First-principles data

With PET-OMat-S (machine-learned potential), we obtain for Ni<sub>2</sub>VHfGe<sub>4</sub> (P4mm, tetragonal) a bulk elastic modulus of 138 GPa.
Calculations on Ni<sub>2</sub>BaGe<sub>2</sub>O<sub>7</sub> (I4/mmm, tetragonal) with HSE06 (remark: not the ground state) yield a bulk elastic modulus of 188 GPa.
With PET-OMat-S (machine-learned potential), we obtain for Fe<sub>2</sub>WZr (P4/mmm, tetragonal) a bulk elastic modulus of 191 GPa.
With PBEsol, we obtain for WTi2Si6 (C222) a bulk elastic modulus of 180 GPa.
With SevenNet-0+D3(BJ) (machine-learned potential), we obtain for SrBa<sub>4</sub>N<sub>2</sub>S<sub>2</sub> (C2/m, monoclinic) a bulk elastic modulus of 35 GPa.
With rVV10, we obtain for Ge2IBr3 (P-3m1) a bulk elastic modulus of 20 GPa.
With PBEsol, we obtain for BaMoAsO6 (P312) (remark: doubtful) a bulk elastic modulus of 96 GPa.
Calculations on In<sub>4</sub>AlGaP<sub>2</sub>Sb<sub>4</sub> (P1) with PBEsol yield a bulk elastic modulus of 52 GPa.
Calculations on TaTi<sub>5</sub>Sb<sub>2</sub> (P-4m2, tetragonal) with PET-OMat-S (machine-learned potential) yield a bulk elastic modulus of 116 GPa.
With PBEsol, we obtain for BaLi<sub>2</sub>Na<sub>2</sub>P<sub>2</sub> (R-3m, rhombohedral) a bulk elastic modulus of 36 GPa.
With PBEsol, we obtain for RhIr<sub>3</sub>Fe<sub>2</sub>Ta<sub>2</sub> (Fmmm, orthorhombic) a bulk elastic modulus of 286 GPa.
Calculations on MoTiCN (P4mm, tetragonal) with MACE-MPA-0 (machine-learned potential) yield a bulk elastic modulus of 293 GPa.
With MACE-MPA-0 (machine-learned potential), we obtain for MgPt5 (Cmmm) a bulk elastic modulus of 200 GPa.
With r2SCAN, we obtain for InSbS<sub>4</sub> (C2/m, monoclinic) a bulk elastic modulus of 25 GPa.
Calculations on Sn<sub>3</sub>C<sub>3</sub>Si<sub>2</sub> (P3m1, trigonal) with PBEsol yield a bulk elastic modulus of 112 GPa.
Calculations on Rh<sub>3</sub>HfTi<sub>2</sub> (P4/mmm, tetragonal) with PBEsol yield a bulk elastic modulus of 203 GPa.
Calculations on ordered YIn<sub>0.5</sub>Ga<sub>0.5</sub>N<sub>2</sub> (Amm2, orthorhombic) with PBEsol yield a bulk elastic modulus of 128 GPa.
Calculations on ordered Al<sub>0.2</sub>Ga<sub>0.8</sub>As (R3m, rhombohedral) with PET-OMat-S (machine-learned potential) yield a bulk elastic modulus of 61 GPa.
With PBEsol, we obtain for alpha2-AlTi<sub>3</sub> a bulk elastic modulus of 122 GPa. Experiment gives it a bulk modulus of 113 GPa.
Calculations on Ti<sub>5</sub>TaC<sub>3</sub> (P31m, trigonal) with PET-OMAD-S (machine-learned potential) yield a bulk elastic modulus of 147 GPa.
Calculations on ordered Cs<sub>0.5</sub>Na<sub>0.5</sub>GeH<sub>3</sub> (Pm, monoclinic) with PBEsol yield a bulk elastic modulus of 8 GPa.
With PET-OMat-S (machine-learned potential), we obtain for TlAlPAs (Cm) a bulk elastic modulus of 56 GPa.
Calculations on rock-salt PbSe with PET-OMAD-S (machine-learned potential) yield a bulk elastic modulus of 48 GPa. As measured, it has a bulk modulus of 47.7 GPa (cubic, from elastic constants).
With HSE06, we obtain for AuPtIrMn (Pmmm, orthorhombic) (remark: not the ground state) a bulk elastic modulus of 202 GPa.